Calculated properties

formula  symmetry  functional  remark  result  observed
Bi2Ca2Sr2Se  I4/mmm  r2SCAN + spin-orbit coupling  -  VB spin splitting 0.00 meV; α (VB spin splitting) 0.00 eV Å; spin splitting Δ_CB 0.00 meV; linear spin-splitting coefficient of the conduction band 0.00 eV Å  -
PtVTi2  P4_2/mmc  r²SCAN  -  number of electrons in occupied 3d states per Ti atom 3.0; occupied Ti 3d band center relative to the Fermi level -1.48 eV; number of electrons in occupied 3d states per V atom 3.9; occupied V 3d band center relative to the Fermi level -1.40 eV; number of electrons in occupied 5d states per Pt atom 8.8; occupied Pt 5d band center relative to the Fermi level -4.33 eV  -
RbBiSe2O8  P-3  r²SCAN  -  mean Bader charge on rubidium atoms 0.92 e; mean Bader charge on bismuth atoms 2.17 e; mean Bader charge on selenium atoms 2.96 e; mean Bader charge on oxygen atoms -1.13 e  -
Eu2SrNa3Sb3  Amm2  r2SCAN+rVV10  -  number of electrons in occupied 5d states per Eu atom 1.4; number of electrons in occupied 4f states per Eu atom 7.0; occupied Eu 4f band center relative to the Fermi level -0.31 eV; number of electrons in occupied 5s states per Sb atom 1.6; occupied Sb 5s band center relative to the Fermi level -9.14 eV; number of electrons in occupied 5p states per Sb atom 4.4  -
Ru7Ca2B8  P4_2/m  r²SCAN  -  resistivity × MFP, worst axis 39.5 ×10⁻¹⁶ Ω m²  -
TcK2F6  P-3m1  r²SCAN  -  modulus of rigidity 16.4 GPa; Young's modulus 42.3 GPa; Poisson ratio 0.29; mass density 3.62 g/cm3; bulk modulus of elasticity 32.8 GPa; universal anisotropy index A^U 0.26  -
AgRbSe  P6_3/mmc  r2SCAN+rVV10  -  electric field gradient V_zz at Se -15.7 ×10²¹ V/m²; asymmetry parameter of the electric field gradient at Se 0.00  -
RhZr2Hf  Cmcm  r²SCAN  metallic, and in good metals electrons carry most of the heat  K/μ 2.97; v_l 4.18 km/s; shear-wave speed c_s 2.01 km/s; Debye-averaged speed of sound 2.26 km/s; θ_Debye 246 K; κ_L,min 0.61 W/(m·K)  -
Co4Cu3AgO12  Im-3  r2SCAN+U  -  density of electronic states at ε_F 0.53 per eV per atom  -
CoYBN  P4/nmm  r²SCAN  -  L* value 69; colour parameter a* 3; yellowness (b*) 0.00; chroma C* 3  -
Ni3Na2Cl8  R-3m  r2SCAN+U  -  number of electrons in occupied 3d states per Ni atom 8.3; centroid of the occupied Ni 3d PDOS (E_VBM = 0) -2.95 eV; number of electrons in occupied 3p states per Cl atom 5.6; centroid of the occupied Cl 3p PDOS (E_VBM = 0) -1.81 eV  -
AgCaBr4  P2_1/c  r2SCAN+rVV10  -  magnetic moment per atom 0.00 μ_B/atom  -
CaRh2GaSi  P4/nmm  r²SCAN  -  reflectivity at 450 nm 51 %; reflectivity at 550 nm 56 %; reflectivity at 633 nm 63 %; reflectivity at 650 nm 64 %  -
TaBO4  I41/amd  r²SCAN  -  mean atomic volume 8.8 Å^3/atom  volume = 8.82 Å³/atom (diffraction)
SnCr2SrO6  R3  r2SCAN+U  -  magnitude of the Cr spin magnetic moment with spin-orbit coupling 2.41 μB  -
Ga4Ta2Sc  I4/mmm  r²SCAN  -  N(E_F) with SOC 0.34 per eV per atom  -
In6ZrHf5  Cmmm  r²SCAN  -  closest Hf–Hf contact distance 3.09 angstrom; closest In–In contact distance 3.10 angstrom; shortest Hf–Zr distance 3.12 angstrom  -
C3H6NO5PZn  P2_1/c  HSE06  -  calculated E_g (direct) 6.58 eV; calculated fundamental gap including spin–orbit effects 6.58 eV  -
CsHoZnTe3  Cmcm  HSE06  4f levels left out  calculated E_g (direct) 2.10 eV; calculated fundamental gap including spin–orbit effects 1.84 eV; calculated minimum vertical band gap in the presence of SOC 1.87 eV  band gap = 2.12 eV (orthorhombic, approximate), band gap = 2.12 eV (approximate value)
NpFr2O2Br4  P2_1/c  r2SCAN+rVV10  -  magnetic moment per atom 0.00 μ_B/atom  -
Sn2VNb5  P-4m2  r²SCAN  -  largest sphere-integrated spin magnetisation 1.57 μB  -
Re2Sr2BaO9  R-3m  HSE06  -  calculated electronic band gap 0.20 eV  -
AlFeBi2O6  R3  r2SCAN+U  -  energy separation to the next valence band of the same spin 0.02 eV  -
IrCa2Sr3  C2/c  r2SCAN+rVV10  -  total spin moment (SOC included) 0.21 μB per formula unit  -